DFT results

| formula | space group | theory | compression modulus [GPa] | experimental value |
|---|---|---|---|---|
| Y2Zn15Ga2 intermetallic | R-3m | r2SCAN | 93 | - |
| lithium lutetium telluride (LiLuTe2) | P3m1 | r2SCAN | 32 | - |
| iron indium nitride (Fe7InN2) | Fm-3m | r2SCAN | 194 | - |
| yttrium mercury telluride (Y5Hg2Te2) | Cmce | r2SCAN+rVV10 | 67 | - |
| shandite-type Ni3Sn2S2 | - | r2SCAN+rVV10 | 89 | - |
| ordered PdSe0.5S0.5 | P-4m2 | r2SCAN+rVV10 | 104 | - |
| NiSn2 | Fm-3m | PBEsol | 96 | - |
| zinc gallium aluminum oxide (ZnGaAlO4) | Imma | r2SCAN | 204 | - |
| ScFe4Ga4Al4 | I4/mmm | r2SCAN | 107 | - |
| hafnium germanide (HfGe2) | P6_222 | r2SCAN | 126 | - |
| silver palladium selenide (AgPd2Se3) | P-3m1 | r2SCAN | 62 | - |
| huntite-type LaFe3(BO3)4 | - | r2SCAN+U | 174 | - |
| hafnium technetium boride (HfTcB2) | Pnma | r2SCAN | 259 | - |
| La4PdCu3 intermetallic | Pmm2 | PBEsol | 54 | - |
| Y3Sn intermetallic | Pm-3m | PBEsol | 57 | - |
| yttrium iron oxide (Y3FeO6) | R-3 | r2SCAN+U | 157 | - |
| hexagonal Sb2Te | P-3m1 | r2SCAN+rVV10 | 35 | - |
| Sc8C3N | R-3m | r2SCAN | 94 | - |
| Lu3Se2S2 | C2/m | r2SCAN+rVV10 | 62 | - |
| Nd2Be2SiO7 | P-42_1m | r2SCAN+rVV10 | 170 | - |
| monoclinic FeGe | - | r2SCAN | 110 | FeGe (cubic B20, P213): bulk modulus 135 GPa (230 K, high-pressure synchrotron powder diffraction) |
| Sc4HfN5 | Immm | r2SCAN | 226 | - |
| barium chromium oxide (Ba5Cr5O14) | P-3m1 | r2SCAN+U | 110 | - |
| Ca3Al | Pnma | r2SCAN | 25 | - |